Calculated properties

* Rh2Al5 (space group No. 194), Ti(Rh) (12-fold site), 1 in 8: WC mean density of states in a window of roughly ±0.4 eV centred on EF 0.337 states/eV per atom
* YHOS (space group No. 11): r2SCAN atomic volume 15.5 Å3/atom
* CdZn4S3Se2 (space group I-4m2): PET-OMat-S (machine-learned potential) compression modulus 60 GPa
* ScIn3Al3N7 (space group No. 8): MACE-MPA-0 (machine-learned potential) compression modulus 136 GPa
* B2NP (space group Pmc21), (110) surface, 12.5 Å film: HLE17 calculated energy gap 1.60 eV
* CuBiS2 (space group No. 166), (11-20) surface, 4.2 Å film: HSE06 ionisation energy 5.84 eV
* Ni2In3 (space group No. 164): WC mean density of states in a window of roughly ±0.4 eV centred on EF 0.349 states/eV per atom
* Hf2PSe (space group No. 160), (11-20) surface, 3.6 Å film: HSE06 (remark: doubtful) vacuum work function 4.23 eV
* CaSnO3 (calcium stannate) (space group No. 148): HISS+SOC calculated energy gap 5.82 eV [experimental value: band gap 4.4 eV (powder, optical absorption)]
* FeTa2S6 (space group No. 8): r²SCAN+D3(BJ) (remark: doubtful) effective mass of electrons 1.00 m_0
* CeMo2CSi2 (space group No. 123), Al(Si), 1 in 8: HSEsol mean density of states in a window of roughly ±0.4 eV centred on EF 0.506 states/eV per atom
* stannite-type Cu2CdSiTe4, Pt(Cd), 1 in 4: SevenNet-l3i5+D3(BJ) (machine-learned potential) substitution energy E_sub 0.95 eV